monoclinic AlGa5N6 (Cm)
functional: PBE0@PBE
theoretical max. energy gap near EF: 4.259 eV
theoretical energy gap between occupied and unoccupied states: 4.259 eV

rhombohedral Sc2CS (R3m)
functional: DFT (PBEsol)
theoretical max. energy gap near EF: 0.710 eV
theoretical energy gap between occupied and unoccupied states: 0.710 eV

rhombohedral NbTaLi2O6 (R3), neutral O vacancy defect (site 2 of 2), supercell of 40 atoms
functional: HSE06@PBE
theoretical max. energy gap near EF: 4.115 eV
theoretical energy gap between occupied and unoccupied states: 1.072 eV

Sb2Se3, Ge substituting for Sb (6-fold site) in a sheet, x_Ge = 4.17%
functional: PW91
theoretical max. energy gap near EF: 0.497 eV
theoretical energy gap between occupied and unoccupied states: 0.132 eV

trigonal TiSiC2 (P3m1)
functional: DFT-LDA
theoretical max. energy gap near EF: 0.782 eV
theoretical energy gap between occupied and unoccupied states: 0.782 eV

Bi4S3Te3 (Cm)
functional: hybrid DFT (HSE06)
theoretical max. energy gap near EF: 0.558 eV
theoretical energy gap between occupied and unoccupied states: 0.558 eV
measured: Bi2Te1.5S1.5 (alloy, R-3m): band gap 0.2 eV (ARPES at 10-80 K)

InAl2AsSb2 (I-4m2)
functional: HSE06@PBE
theoretical max. energy gap near EF: 1.071 eV
theoretical energy gap between occupied and unoccupied states: 1.071 eV

SnGeSi4N8 (Pm), neutral Ge-on-Si antisite (site 3 of 4), 28-atom cell
functional: DFT (r2SCAN)
theoretical max. energy gap near EF: 3.208 eV
theoretical energy gap between occupied and unoccupied states: 3.208 eV

γ-InSe, Ga substituting for In (site 2 of 2), 1 out of 14
functional: vdW-DF
theoretical max. energy gap near EF: 0.467 eV
theoretical energy gap between occupied and unoccupied states: 0.467 eV
measured: undoped InSe (rhombohedral, R3m): band gap 1.32 eV (indirect)

GaInSSe, Zn substituting for Ga in a sheet, 1 out of 9
functional: hybrid DFT (HSE06)
theoretical max. energy gap near EF: 1.155 eV
theoretical energy gap between occupied and unoccupied states: 0.932 eV
net spin magnetization integrated over the cell: 1 μ_B
largest local spin magnetic moment μ_spin: 0.203 μ_B

γ-Ge3N4 (Fd-3m), vanadium substituting for Ge (4-fold site), 1 out of 12
functional: DFT (PBEsol)
theoretical max. energy gap near EF: 1.324 eV
theoretical energy gap between occupied and unoccupied states: 0.000 eV

trigonal AlIn5N6 (P3m1), neutral Al-on-In antisite (site 2 of 5), supercell of 36 atoms
functional: PBEsol0
theoretical max. energy gap near EF: 1.873 eV
theoretical energy gap between occupied and unoccupied states: 1.873 eV